We ran DFT (PBE) on In substituting for Li in LiAg in R-3m (1 in 16) and found that its energy of substitution is -0.2 eV.
When CdBrCl in Cm is calculated with DFT (LDA), the volume is 24 Å3/atom.
We ran rev-vdW-DF2 on Sn substituting for Sb (site 1 of 3) in a sheet of BiSb3Se6 (1 in 6) (remark: doubtful: it includes the strain energy of another functional's geometry) and found that its energy of substitution is -0.1 eV.
When TiNbSi₄(010) in Amm2 (film 3.6 angstroms in thickness) is calculated with DFT (PBE), the nearest-neighbor distance averaged over all atoms is 2.467 angstrom, the film thickness t from the outermost nuclear positions is 3.333 angstrom and the minimum nearest-neighbour distance is 2.363 angstrom.
When a neutral missing S atom (site 2 of 3) in ordered NbS₁.₅Se₀.₅ in P6̄m2 (36-atom cell, chemical potentials of the pure elements) is calculated with optB88-vdW (remark: doubtful: it includes the strain energy of another functional's geometry), the formation energy is 2.7 eV.
We ran HSE06@PBE on Ga substituting for Al (site 3 of 4) in InAl2N3 in P3m1 (1 in 12) and found that its computed largest spacing between adjacent energy levels near the Fermi level is 1.612 eV and its computed HOMO-LUMO gap is 1.612 eV.
When a nanosheet of 3R-NbS₂ in R3m (1 ML) is calculated with optB88-vdW, the electron work function is 6.3 eV.
We ran r2SCAN+rVV10 on Au in Fm3̄m and found that its volume is 17 Å3/atom. In the lab, it shows a volume of 16.96 Å³/atom (diffraction).
We ran DFT (r2SCAN) on a slab model of the (001) surface of TiNiSi₂ (ca. 10 Å thick, in the ordered crystal's own setting, outermost Ti sites occupied by Ta) and found that its average DOS within approximately ±0.2 eV of the Fermi level is 0.590 states/eV per atom.
When a neutral Si vacancy (site 2 of 3) in Si5C3Ge2 in Cm (30-atom cell) is calculated with vdW-DF-C09, the average DOS within approximately ±0.4 eV of the Fermi level is 0.129 states/eV per atom.
When InAlO₃ in R3c is calculated with DFT (PBE), the volume is 11 Å3/atom.
We ran DFT (PBEsol) on CuInO₂(112̄0) in R3m (film 3.4 angstroms in thickness) and found that its γ_surf is 0.6 J m-2.
We ran DFT (PBE) on a neutral Ni-on-Mn antisite in MnNiTi2O6 in R3 (40-atom cell) (remark: doubtful) and found that its computed largest spacing between adjacent energy levels near the Fermi level is 0.503 eV.
We ran HSE06@PBE on ilmenite-type MgSnO₃(0001) in R3̄ (film 19.0 angstroms in thickness) and found that its conduction band minimum below the vacuum level is 3.1 eV.
When Fe₂CoNi₂ in Cm is calculated with MACE-MPA-0 (machine-learned potential), the ΔHf is 0.0 eV atom⁻¹.
We ran DFT (PBE) on CoNiSi₂ in Pmm2 and found that its cell length a is 2.907 angstrom, its b is 3.320 angstrom, its unit-cell parameter c is 4.747 angstrom, its ρ_calc is 6.299 g cm⁻³, its nearest-neighbor distance averaged over all atoms is 2.356 angstrom and its minimum nearest-neighbour distance is 2.349 angstrom.
When the (100) surface of GaAl4As5 in I-4 (9.0 Å film) is calculated with DFT (PBE) (remark: doubtful: it includes the strain energy of another functional's geometry), the γ_surf is 1.2 J m-2.
We ran DFT (LDA) on Ni2GeSi in Pmm2 (remark: doubtful: it includes the strain energy of another functional's geometry) and found that its ΔHf is -0.3 eV atom⁻¹.
When the (11-20) surface of GeSnSSe in R3m (4.0 Å film) is calculated with DFT (LDA), the ionization potential (IP) is 4.9 eV.
When a neutral missing P atom (site 1 of 3) in a sheet of SiP (36 atoms per supercell) is calculated with DFT (PBEsol), the thickness excluding van der Waals radii is 4.821 angstrom, the average outward displacement of the defect's nearest neighbors is -0.164 angstrom and the maximum change in position of a host atom is 0.421 angstrom.
We ran DFT (PBE) on Zr substituting for Ti in Ti2CuAl in Cmmm (12.5% Zr) and found that its average DOS within approximately ±0.4 eV of the Fermi level is 0.912 states/eV per atom.
When Zn3In2O6 in R3m is calculated with DFT (r2SCAN), the computed largest spacing between adjacent energy levels near the Fermi level is 1.072 eV and the computed HOMO-LUMO gap is 1.072 eV. In the lab, Zn3In2O6 (lamellar, wurtzite-type ZnO slabs interspersed with InO3 lamella, R-3m) shows a band gap of 2.6 eV.
We ran DFT (LDA) on a neutral missing O atom (site 6 of 6) in ordered W₀.₅Mo₀.₅O₃ in Pm (32 atoms per supercell) and found that its computed largest spacing between adjacent energy levels near the Fermi level is 0.685 eV and its computed HOMO-LUMO gap is 0.000 eV.
We ran DFT (PBE) on GeSi₂O₆ in C2 and found that its cell length a is 8.803 angstrom, its b is 4.999 angstrom, its unit-cell parameter c is 5.572 angstrom, its ρ_calc is 3.045 g cm⁻³, its nearest-neighbor distance averaged over all atoms is 1.645 angstrom and its Ge–neighbour distance averaged over the 4 closest atoms is 1.755 angstrom.
When ordered PtGe₀.₅Si₀.₅ in Pmc2₁ is calculated with DFT (PBEsol), the cell length a is 3.658 angstrom, the b is 6.012 angstrom, the unit-cell parameter c is 5.659 angstrom, the ρ_calc is 13.10 g cm⁻³, the nearest-neighbor distance averaged over all atoms is 2.435 angstrom and the minimum nearest-neighbour distance is 2.396 angstrom.
When BaSi(001) in Cmcm (film 16.4 angstroms in thickness) is calculated with DFT (LDA), the Fermi-level density of states is 0.448 states/eV per atom.
When a neutral missing Na atom in cubic Na₂S (48 atoms per supercell) is calculated with PBE+D3(BJ) (remark: doubtful: the moment doesn't fit the electron count, so bands are partly filled on this k-mesh), the net magnetic moment of the simulation cell (spin only) is 0.840 μB and the largest on-site spin moment is 0.064 μB.
When a substitutional Zn impurity at the In site in ordered In₀.₅Ga₀.₅Se in P6̄m2 (1/8 substitution) is calculated with DFT (PBEsol) (remark: doubtful: the moment doesn't fit the electron count, so bands are partly filled on this k-mesh), the net magnetic moment of the simulation cell (spin only) is 0.538 μB and the largest on-site spin moment is 0.023 μB.
We ran DFT (PBEsol) on L12 Ag₃Au in Pm3̄m and found that its volume is 17 Å3/atom.
We ran DFT (PBE) on Zn₂SiO₄-II and found that its cell length a is 7.124 angstrom and its unit-cell parameter c is 6.519 angstrom. As measured, Zn2SiO4 (I-42d) has a = 7.007, c = 6.464 Å (diffraction structure refinement).
We ran DFT (LDA) on Re₂AlB₂(110) in Cmmm (film 5.8 angstroms in thickness) and found that its electron work function is 5.1 eV.
When Nb₈N₅ in Cmmm is calculated with DFT (PBE), the average DOS within approximately ±0.4 eV of the Fermi level is 0.532 states/eV per atom.